We ran DD-r2SCANH on ScTaO4 [P1, triclinic] and found that its calculated band gap is 5.4 eV. We ran HISS on CuInSe2 [R-3m, rhombohedral] ((0001) plane strained biaxially by +3%, remaining dimensions unchanged) and found that its strain energy is 18.73 meV atom⁻¹ and its half-trace of the in-plane stress tensor (compression negative) is 4.620 GPa. We ran LDA+SOC on rock-salt NpS and found that its density of states within about 0.2 eV of the Fermi energy is 2.676 states/eV per atom, its largest local spin magnetic moment μ_spin is 2.556 μB and its maximum on-site orbital magnetic moment (absolute value) is 2.650 μB. Experiment gives it an ordered moment of 0.9 μB (NaCl type, for Np). We ran N12 on coesite (SiO2) ((010) in-plane biaxial strain of -1.6%) and found that its calculated direct gap Eg,dir is 6.398 eV. Measurements on unstrained SiO2 (P42/mnm) find an optical gap of 8.75 eV (single crystal, 290 K, optical absorption threshold).